{"compound": "PtCuAl4", "space_group": "I422", "system": "(100)-oriented surface, t_film = 12.3 Å", "method": "PBE", "surface formation energy [J/m2]": 1.3}
{"compound": "hexagonal MnNiGe", "space_group": "P63/mmc", "system": "(11-20)-oriented surface, t_film = 4.1 Å", "method": "PBE", "average DOS within approximately ±0.2 eV of the Fermi level [states/eV per atom]": 0.840, "degree of spin polarisation around E_F [%]": -40.01, "largest single-site spin moment (m_max) [Bohr magnetons]": 3.177}
{"compound": "Ba2SrZrTi2O9", "space_group": "P-3m1", "method": "PBEsol", "average high-frequency dielectric constant": 5.894, "orientationally averaged refractive index in the long-wavelength limit": 2.428, "birefringence (n_e − n_o)": -0.004}
{"compound": "lithium gallium sulfide", "space_group": "P-3m1", "system": "(10-10)-oriented surface, t_film = 15.3 Å", "method": "PBE+D3(BJ)", "remark": "doubtful: it includes the strain energy of another functional's geometry", "surface formation energy [J/m2]": 0.8}
{"compound": "hafnium orthosilicate", "space_group": "I41/amd", "system": "(110)-oriented surface, t_film = 4.7 Å", "method": "HSE06@PBE", "electron affinity (EA) [eV]": 3.5}
{"compound": "L12 Au3Ag", "space_group": "Pm-3m", "method": "EAM (force field)", "atomic volume [Å^3/atom]": 17}
{"compound": "ZnPt", "space_group": "P213", "system": "(001)-oriented surface, t_film = 7.3 Å", "method": "PBE", "work function Φ [eV]": 4.9}
{"compound": "Ta5Al2C3", "space_group": "R-3m", "system": "Ge substituting for Al, 25% Ge", "method": "SCAN", "average DOS within approximately ±0.4 eV of the Fermi level [states/eV per atom]": 0.280}
{"compound": "Cd2AsCl", "space_group": "P3m1", "method": "PBE", "remark": "doubtful", "c44 [GPa]": 5.20, "Poisson's ratio (Voigt–Reuss–Hill average)": 0.394, "longitudinal acoustic velocity (polycrystalline average) [km/s]": 2.652, "speed of sound (shear waves, polycrystal) [km/s]": 1.107, "elastic-constant Debye temperature T_D [K]": 118.5}
{"compound": "tantalum(V) oxide", "space_group": "Cmmm", "method": "HSE06@PBE", "calculated electronic band gap [eV]": 4.0, "observed": "Ta2O5 (phase not stated): band gap 4.2 eV (300 K)"}
{"compound": "3R-tungsten disulphide", "system": "two-dimensional structure, 2L", "method": "LDA", "remark": "doubtful", "ionisation energy [eV]": 5.4, "observed": "WS2 (R3m): ionisation energy 5.74 eV (film, 1 layer)"}
{"compound": "CdTiPAs", "space_group": "R3m", "system": "neutral As_P, (0001) biaxial strain ε = +1% (indexed on the ordered crystal's axes), 32 atoms per cell, elemental reference states", "method": "LDA", "remark": "doubtful: it includes the strain energy of another functional's geometry", "E_f [eV]": 0.1}
{"compound": "Nb5Si3", "space_group": "P63/mcm", "system": "neutral H interstitial, 32-atom cell", "method": "vdW-DF2", "average DOS within approximately ±0.4 eV of the Fermi level [states/eV per atom]": 0.668}
{"compound": "TaWN2", "space_group": "P-6m2", "system": "C substituting for N, 1 in 18", "method": "r²SCAN", "unit-cell edge length a [Å]": 2.907, "cell length c [Å]": 5.761, "average distance from the dopant site to its 6 nearest neighbors [Å]": 2.205, "volumetric strain based on volume per atom [%]": 0.162}
{"compound": "Mg4Sn3SiN8", "space_group": "P3m1", "method": "PET-OMAD-S+D3(BJ) (machine-learned potential)", "elastic-constant Debye temperature T_D [K]": 471.2}
{"compound": "Sc2SeTe2", "space_group": "R-3m", "system": "two-dimensional structure, layer number N = 1", "method": "LDA", "ionisation energy [eV]": 5.3}
{"compound": "ordered Ga0.5Al0.5As", "space_group": "Pmn21", "method": "PBE", "unit-cell edge length a [Å]": 4.071, "unit cell dimension b [Å]": 8.140, "cell length c [Å]": 5.741, "mass per unit volume [g cm⁻³]": 4.303, "average distance from each atom to its closest neighbor [Å]": 2.486, "average bond length from Al to its 4 closest atoms [Å]": 2.484}
{"compound": "ZrTa2C3", "space_group": "C2/m", "system": "W_Ta (site 2 of 2), x_W = 12.5%", "method": "PBE", "average DOS within approximately ±0.4 eV of the Fermi level [states/eV per atom]": 0.316}
{"compound": "beta-GaSe", "space_group": "P63/mmc", "system": "sheet, 1 layer", "method": "LAK", "ionisation energy [eV]": 6.2, "observed": "GaSe (phase not stated): ionisation energy 5.4 eV"}
{"compound": "NaCl-type aluminium arsenide", "system": "neutral Vac_As, supercell size: 54 atoms, chemical potential limit: Al-rich", "method": "PBEsol", "remark": "doubtful", "E_f [eV]": 0.8}
{"compound": "ordered Hf0.5Ti0.5O2", "space_group": "P21/m", "system": "(010)-oriented surface, t_film = 3.8 Å", "method": "HSEsol", "calculated direct gap E_g,dir [eV]": 5.781}
{"compound": "YIn2Ga9N12", "space_group": "P1", "method": "PBE", "heat of formation [eV per atom]": -0.4}
{"compound": "ordered Ge1.5Sn1.5N4", "space_group": "R-3m", "system": "Al_Sn, substituted fraction x = 1/6", "method": "HSE06", "calculated widest DOS gap near the Fermi level E_F [eV]": 1.592, "calculated energy separation between the highest filled and lowest empty states [eV]": 0.000, "total spin moment m_s of the cell [Bohr magnetons]": 0.986, "largest single-site spin moment (m_max) [Bohr magnetons]": 0.137}
{"compound": "SnSi5C6", "space_group": "P3m1", "system": "neutral Vac_Si (site 2 of 5), supercell size: 36 atoms", "method": "revPBE", "remark": "doubtful: the moment doesn't fit the electron count, so bands are partly filled on this k-mesh", "calculated widest DOS gap near the Fermi level E_F [eV]": 0.848, "calculated energy separation between the highest filled and lowest empty states [eV]": 0.000}
{"compound": "MnCo2", "space_group": "P-3m1", "method": "PET-OMat-S (machine-learned potential)", "atomic volume [Å^3/atom]": 10}
{"compound": "ordered AlAs0.8Sb0.2", "space_group": "R3m", "system": "(11-20)-oriented surface, t_film = 4.1 Å", "method": "PBEsol", "average distance from each atom to its closest neighbor [Å]": 2.427, "extent of the slab's atomic coordinates along the surface normal [Å]": 3.031, "minimum nearest-neighbour distance [Å]": 2.399}
{"compound": "ordered Na0.5K0.5Cl", "space_group": "R-3m", "system": "(11-20)-oriented surface, t_film = 8.5 Å", "method": "HSE06@PBE", "calculated electronic band gap [eV]": 5.6}
{"compound": "TaWS4", "system": "Nb substituting for Ta in a sheet, 1 in 6", "method": "r²SCAN", "work function Φ [eV]": 6.0}
{"compound": "rock-salt SrTe", "space_group": "Fm-3m", "method": "HSE06@PBE", "calculated electronic band gap [eV]": 2.4, "observed": "smallest direct gap 3.6 eV (optical spectroscopy)"}
{"compound": "ordered Cd0.75Zn0.25Te", "space_group": "Amm2", "method": "r²SCAN", "unit-cell edge length a [Å]": 4.550, "unit cell dimension b [Å]": 9.123, "cell length c [Å]": 12.92}
{"compound": "CdHg3Zn4Se8", "space_group": "R3m", "method": "Stillinger-Weber (force field)", "G_H [GPa]": 24.28, "VRH Young's modulus [GPa]": 64.10, "c11 [GPa]": 103.5, "c12 [GPa]": 46.25, "c13 [GPa]": 37.74, "c33 [GPa]": 87.49}
{"compound": "HfSSe", "space_group": "C2/m", "system": "two-dimensional structure, layer number N = 1", "method": "HSE06@PBE", "electron affinity (EA) [eV]": 4.8}